DFT results

We ran r2SCANh on 3R-LaCuO2 and found that its volume is 18.0 Å³ per atom. Experimentally, it has a volume of 18.10 Å³/atom (diffraction).
When hauerite (MnS2) (Pa-3) is calculated with HSE06, the spin moment of Mn is 4.42 μB. As measured, it has an ordered moment of 5 μB (pyrite, for Mn).
We ran GGA-PBE on CdCl2-type cobalt chloride and found that its volume is 24.2 Å³ per atom. In the lab, it shows a volume of 21.09 Å³/atom (diffraction).
When rocksalt yttrium monosulfide is calculated with HSE06+D3, the energy of formation is -2.37 eV per atom.